CoZrI5Br (C2/m) by r2SCAN+U → largest atomic magnetic moment 2.58 μ_B, saturation magnetisation μ_0M_s 0.00 T, FM stabilisation energy against the most favourable competing order -5 meV per magnetic atom
tetragonal F$_6$NiPtRb$_2$ (P4/mmm, no. 123) by r2SCAN+U → largest atomic magnetic moment 1.71 μ_B, saturation magnetisation μ_0M_s 0.00 T
PrCo4Ni (P-6m2) by r2SCAN → formation enthalpy 0.00 eV atom⁻¹
Sr2InSbO6 (P21/c) by HSE06 → formation enthalpy -2.22 eV atom⁻¹
orthorhombic IrMnP (Pnma, no. 62) by PBE → formation enthalpy -0.45 eV atom⁻¹
monoclinic BrHSeSr (C2/m, no. 12) by optB86b-vdW → mean atomic volume 29.1 Å^3/atom
orthorhombic BCuF$_6$Li (Ama2, no. 40) by r2SCAN → formation enthalpy -2.67 eV atom⁻¹
orthorhombic Cl$_7$CrOTi (Imm2, no. 44) by PBE → largest atomic magnetic moment 1.64 μ_B, saturation magnetisation μ_0M_s 0.03 T, FM stabilisation energy against the most favourable competing order 0.0 meV per magnetic atom
Hf2Ti3Si3 (P63/mcm) by r2SCAN → crystal density 7.14 g/cc, decomposition energy (negative if stable) 187 meV atom⁻¹, cohesive energy per atom 5.76 eV atom⁻¹, electronic density of states at the Fermi level N(E$_F$) 0.52 per eV per atom
cubic BiCs$_2$F$_6$Rb (Fm$\bar{3}$m, no. 225) by PBE0 → mean atomic volume 24.2 Å^3/atom; vs observed: volume = 22.96 Å³/atom (diffraction)
orthorhombic PdSnSr (Pnma, no. 62) by PBE → formation enthalpy -0.75 eV atom⁻¹
hexagonal Be$_8$Si$_4$Te$_3$Ti$_9$ (P$\bar{6}$2m, no. 189) by r2SCAN → mean atomic volume 14.4 Å^3/atom
IrZnGe (P4/nmm) by r2SCAN → magnetization M 0.00 Bohr magnetons per atom
Rb2TiSe3 (Cmcm) by HSEsol → formation enthalpy -1.40 eV atom⁻¹
rhombohedral Fe$_2$GeMn$_3$O$_8$ (R3m, no. 160) by r2SCAN+U → crystal density 5.09 g/cc, decomposition energy (negative if stable) 44 meV atom⁻¹
Li3Ni4MnO8 (R-3m) by r2SCAN → formation enthalpy -1.60 eV atom⁻¹
orthorhombic BiLaMn$_2$O$_6$ (Pmn2$_1$, no. 31) by PBE → magnetization M 0.80 Bohr magnetons per atom
tetragonal Cl$_4$Cs$_2$I$_2$Pt (I4/mmm, no. 139) by r2SCAN+rVV10 → magnetization M 0.00 Bohr magnetons per atom
rhombohedral Sb$_2$Te$_3$ (R$\bar{3}$m, no. 166) by rev-vdW-DF2 → mean atomic volume 32.7 Å^3/atom; vs observed: volume = 31.24 Å³/atom (diffraction)
trigonal Ba$_3$GeHf$_2$O$_9$ (P$\bar{3}$m1, no. 164) by r2SCAN → formation enthalpy -3.24 eV atom⁻¹
tetragonal O$_4$TcTl (I4$_1$/amd, no. 141) by r2SCAN → r2SCAN electronic dielectric constant 3.32
monoclinic Ca$_2$GePt$_2$ (C2/c, no. 15) by r2SCAN → K$_0$ 85 GPa
spinel Co$_2$O$_4$Zn by r2SCAN → K$_0$ 230 GPa
tetragonal AuS$_4$Ta (I4/mcm, no. 140) by rev-vdW-DF2 → crystal density 7.48 g/cc, decomposition energy (negative if stable) 227 meV atom⁻¹, electronic density of states at the Fermi level N(E$_F$) 0.09 per eV per atom
triclinic ordered Na$_{0.5}$Li$_{0.5}$BO$_2$ (P$\bar{1}$, no. 2) by r2SCAN → crystal density 2.36 g/cc, cohesive energy per atom 5.76 eV atom⁻¹
tetragonal MgP$_4$ (P4$_1$2$_1$2, no. 92) by LAK → formation enthalpy -0.40 eV atom⁻¹
monoclinic Cl$_4$Fe$_2$O (C2/c, no. 15) by r2SCAN+U+rVV10 → magnetization M 0.00 Bohr magnetons per atom
tetragonal Mn$_3$Na$_2$P$_3$Rb (P4/nmm, no. 129) by r2SCAN → largest atomic magnetic moment 3.79 μ_B, saturation magnetisation μ_0M_s 0.00 T, magnitude of the spin polarisation of the Fermi-level density of states 0.0 %, FM stabilisation energy against the most favourable competing order -486 meV per magnetic atom
cubic CaF$_6$Hf by HSE06 → calculated E$_g$ 9.53 eV
brucite Mg(OH)2 (P-3m1) by r2SCAN → G 42 GPa, Young's modulus 99 GPa; vs observed: shear modulus = 33.4 GPa (Brillouin elastic constants)
triclinic CdHg$_2$O$_6$S (P$\bar{1}$, no. 2) by PBE → formation enthalpy -0.97 eV atom⁻¹
tetragonal Br$_2$CaCsI (P4/mmm, no. 123) by PBE → mean atomic volume 41.6 Å^3/atom